According to DFT (PBEsol), tetragonal ordered KTa0.5Nb0.5O3 in P4/mmm (+2% (001) biaxial strain) has a V/N of 13.1 Å^3/atom.

According to DFT (PBE), orthorhombic ZrSi3O8 in Fmm2 (-3% [001] uniaxial strain) has a V/N of 20.7 Å^3/atom.

According to DFT (PBEsol), orthorhombic YBi2 in Cmce has a V/N of 29.2 Å^3/atom.

At the GFN1-xTB (tight binding) level, CuPt-ordered GaP0.5As0.5 in R3m (-0.75% (11-20) biaxial strain) shows a V/N of 22.9 Å^3/atom.

At the r2SCAN meta-GGA level, rhombohedral TiRuO3 in R3c shows a V/N of 10.3 Å^3/atom.

At the MACE-MPA-0 (machine-learned potential) level, CeO in R3m (remark: not the ground state) shows a V/N of 20.0 Å^3/atom.

According to MACE-MPA-0 (machine-learned potential), rhombohedral Cu2Sc3GaO8 in R-3m (+3% (11-20) biaxial strain) has a V/N of 12.3 Å^3/atom.

At the DFT (PBE) level, tetragonal PdSe in P4_2/m shows a V/N of 20.5 Å^3/atom. Measurements on PdSe (P42/mbc) find a volume of 19.50 Å³/atom (153 K, diffraction).